RPBE run on MoTa [Cmmm] finished: near-Fermi-level density of states (DOS, window half-width ≈ 0.2 eV) = 0.674 states/eV per atom, Fermi-surface average of vF = 6.903 10⁵ m/s
GLLB-SC run on Ti2CaBaO6 [P4/mmm] finished: electron effective mass = 0.75 m₀
MACE-MPA-0 (machine-learned potential) run on Al5P4Sb [I-4] finished: wavenumber of the lowest-lying optical phonon at the Brillouin zone centre (negative if imaginary) = 115.3 1/cm
GGA-PBEsol run on MnSe [R-3m], +1% biaxial strain in the (11-20) plane finished: V/N = 18.8 Å³/atom; vs experiment: unstrained MnSe (P63mc): volume 24.70 Å³/atom (diffraction)
GGA-PBEsol run on GaNb3 [Pm-3m] (remark: doubtful: the k-mesh, or the interpolation on it, may be too coarse) finished: near-Fermi-level density of states (DOS, window half-width ≈ 0.2 eV) = 1.125 states/eV per atom, Fermi-surface average of vF = 3.374 10⁵ m/s
AM05 run on ThRh [Cmcm] finished: V/N = 22.3 Å³/atom
LDA run on TaW2CN2 [Amm2], on the lattice of VW2CN2 finished: near-Fermi-level density of states (DOS, window half-width ≈ 0.2 eV) = 0.296 states/eV per atom
MACE-MPA-0 (machine-learned potential) run on CoMo7 [Cmmm] finished: formation energy from the elements = 0.10 eV/atom
SevenNet-0 (machine-learned potential) run on Nb4CN3 [P-3m1], uniaxial strain ε = +1.5% along [0001] finished: energy relative to the unstrained structure = 2.378 meV/atom, longitudinal stress in uniaxial tension (+) or compression (−) = 4.392 GPa
PET-OMat-S (machine-learned potential) run on Zn2Cd3MgS6 [P3m1], +1.5% strain along the [1-100] axis, no transverse cell relaxation finished: energy relative to the unstrained structure = 1.383 meV/atom, longitudinal stress in uniaxial tension (+) or compression (−) = 1.239 GPa
PET-OMat-S (machine-learned potential) run on molybdenum mononitride (MoN) [F-43m] finished: V/N = 12.5 Å³/atom; vs experiment: MoN (P63mc): volume 10.01 Å³/atom (diffraction)
GGA-PBEsol run on hafnium(IV) silicate (HfSiO4) [P2_1/c] finished: direction-averaged hole mass mh (harmonic mean) = 2.033 m₀
AM05 run on BiKO2 [R-3m] finished: computed band-gap energy = 0.89 eV
LDA run on TiSnPb2S6 [Pmm2] finished: near-Fermi-level density of states (DOS, window half-width ≈ 0.2 eV) = 0.129 states/eV per atom
optB88-vdW run on ZrHfC2 [R-3m] finished: formation energy from the elements = -1.06 eV/atom
GGA-PBE run on NiCuAg4Ge2 [Pmm2] finished: near-Fermi-level density of states (DOS, window half-width ≈ 0.2 eV) = 0.355 states/eV per atom